When interstitial He in Cu3AsTe4 (I-42m) is calculated with r2SCAN+rVV10, the E_b of one added He atom is -0.63 eV, the V(host + one He atom) − V(host) is 4.8 Å3 and the change in total magnetization of the cell upon insertion of one He atom is 0.00 μB. We ran DFT (r2SCAN) on CeFeB4 (#55) and found that its highest magnetic moment on any atom is 2.01 μB, its net magnetization is 0.35 T, its spin polarization ratio at the Fermi energy (absolute value) is 43 % and its E(lowest non-FM order) − E(FM) is 8 meV per magnetic atom. When MgV4O9 (#85) is calculated with r2SCAN+U, the ρ is 3.84 g/cm3 and the E_compound − E_competing phases is 57 meV per atom. When Y2MoO3(SeO3)3 (#2) is calculated with DFT (r2SCAN), the shear modulus of elasticity is 42 GPa and the Young's modulus is 108 GPa. When CuGe12Si16Sb3 (#1) is calculated with DFT (r2SCAN), the K_0 is 79 GPa. When BaC4O4 (#140) is calculated with G0W0@r2SCAN, the calculated QP gap at the G0W0 level is 5.56 eV. When Lu2Mo4O15 (#14) is calculated with DFT (r2SCAN), the shear modulus of elasticity is 32 GPa and the Young's modulus is 79 GPa. We ran r2SCAN+rVV10 on a (3 1 0)-oriented Mg2CdSeS2 surface (#36) and found that its specific surface energy is 0.61 J/m^2. We ran DFT (r2SCAN) on YNiIn2 (Cmcm) and found that its V/N is 20.6 Å³/atom. When it is measured, the volume is 20.52 Å³/atom (diffraction). When Al7Ti8NbN16 (P-1) is calculated with DFT (r2SCAN), the net spin moment is 0.00 μ_B/atom. When BSb (F-43m) is calculated with a search for surface states (r2SCAN) (remark: a learned potential puts a cut that couldn't be used 0.27 J/m² lower), the calculated band gap of the surface at the semilocal level is 0.20 eV. When a (1 1 0)-oriented Sc6Mg2C surface (#225) is calculated with DFT (r2SCAN), the specific surface energy is 1.37 J/m^2. When Nb4ON3 (#139) is calculated with DFT (r2SCAN), the V/N is 10.8 Å³/atom. When LiSi2P3 (#9) is calculated with hybrid DFT (HSE06), the net spin moment is 0.00 μ_B/atom. When LaCoSi (#129) is calculated with rev-vdW-DF2, the V/N is 19.4 Å³/atom. We ran r2SCAN+rVV10 on TaTe3 (#63) and found that its shear modulus of elasticity is 27 GPa and its Young's modulus is 67 GPa. When Li4UO5 (#87) is calculated with hybrid DFT (HSE06), the calculated smallest valence-to-conduction band separation at the same k-point is 4.11 eV. We ran DFT (PBEsol) on Nb3Ge2 (#127) and found that its K_0 is 192 GPa. We ran DFT (r2SCAN) on Ni3RuSi4 (#6) and found that its V/N is 12.3 Å³/atom. We ran DFT (r2SCAN) on neutral Va_Zn in ZnP2 (#92) (Zn-rich chemical potentials) and found that its defect formation enthalpy ΔH_f is 3.46 eV. We ran DFT (r2SCAN) on ZnGa2Ge3Te2 (C2) and found that its net spin moment is 0.00 μ_B/atom. When neutral Va_S in K2Pd3S4 (#70) is calculated with DFT (r2SCAN), the total magnetic moment change ΔM upon vacancy formation is 0.00 μB. When CrB11S12O54 (P1) is calculated with r2SCAN+rVV10 (remark: the magnetic order is undecided), the net spin moment is 0.04 μ_B/atom. When Zr2CoP (#11) is calculated with r2SCAN+rVV10, the V/N is 16.6 Å³/atom. When ScTaO4 (#12) is calculated with DFT (r2SCAN), the V/N is 13.7 Å³/atom. We ran r2SCAN+U on LiCrTiO4 (#74) and found that its ρ is 3.94 g/cm3 and its E_compound − E_competing phases is -5 meV per atom. When ScCoB4 (#55) is calculated with DFT (r2SCAN), the elongation of the equilibrium crystal habit is 1.02, the equilibrium morphology flatness is 1.14, the percentage of total facet area from the dominant form in the equilibrium morphology is 43 %, the surface energy weighted by Wulff facet area fractions is 2.384 J/m^2, the ΔE_f (5 nm particle) is -0.481 eV/atom and the sphericity of the equilibrium crystal shape is 0.90. We ran the study of adsorption in HSE06 (starting from r2SCAN+rVV10's structures) on the (10-10) surface of Rb2PtC2 (P-3m1) and found that its E_ads of CO (HSE06) is -0.58 eV. When La2IrO6 (#19) is calculated with DFT (r2SCAN), the calculated smallest valence-to-conduction band separation at the same k-point is 0.99 eV. We ran DFT (r2SCAN) on a (20-21)-oriented CaNi3Al2 surface (#191) (without spin polarization) and found that its specific surface energy is 1.65 J/m^2. When Cu5Au4Ga (#2) is calculated with DFT (r2SCAN), the ρ is 13.64 g/cm3, the E_compound − E_competing phases is 21 meV per atom, the energy of cohesion is 3.64 eV/atom and the N(E_F) is 0.29 per eV per atom. When RbSbSe2 (#2) is calculated with an optimally tuned hybrid (PBE-based), the SR exact-exchange weight from optimal tuning is 31.7 % and the WF spread Ω for the orbital used to tune the hybrid is 2.55 Å².